DFT results

| formula | space group | measured | theory | V/N [Å³/atom] |
|---|---|---|---|---|
| CdHg4S5 | F222 | - | Stillinger-Weber (force field) | 25.1 |
| Sr$_{2}$K$_{5}$Sb$_{3}$ | I4/mmm | - | GGA-PBEsol | 40.6 |
| AlB$_{5}$N$_{5}$As | P1 | - | r2SCAN+D3(BJ) | 12.4 |
| half-Heusler ZrCoSb | F-43m | - | GGA-PBEsol | 18.2 |
| Nb$_{4}$P$_{4}$SeS$_{3}$ | C2 | - | SevenNet-0 (machine-learned potential) | 17.2 |
| Mg$_{2}$SiGeAs$_{4}$ | I$\bar{4}$ | - | r²SCAN | 24.0 |
| HfZnSb$_{2}$ | R3m | - | PET-OMat-S (machine-learned potential) | 32.4 |
| WC-type MoN | P-6m2 | MoN (P63mc): volume 10.01 Å³/atom (diffraction) | MACE-MPA-0 (machine-learned potential) | 9.9 |
| AgPS$_{3}$ | C2/m | volume 21.13 Å³/atom (diffraction) | GGA-PBE | 25.2 |
| SnGe$_{2}$Si$_{3}$C$_{6}$ | P$\bar{6}$2m | - | rVV10 | 16.4 |
| In2Ga2AlAs2P3 | Cm | - | SevenNet-l3i5 (machine-learned potential) | 24.0 |
| Zn$_{5}$Se$_{2}$Te$_{3}$ | R3m | - | GGA-PBE | 27.1 |
| Pb$_{2}$Si$_{3}$Ge$_{5}$ | Imm2 | - | r²SCAN | 24.8 |
| Zn$_{4}$Si$_{3}$GeN$_{8}$ | P1 | - | GGA-PBEsol | 10.5 |
| VNbC2 | R-3m | - | GGA-PBE | 10.2 |
| HgCd$_{2}$Mg$_{2}$TeSe$_{4}$ | C2 | - | PET-OMAD-S (machine-learned potential) | 28.7 |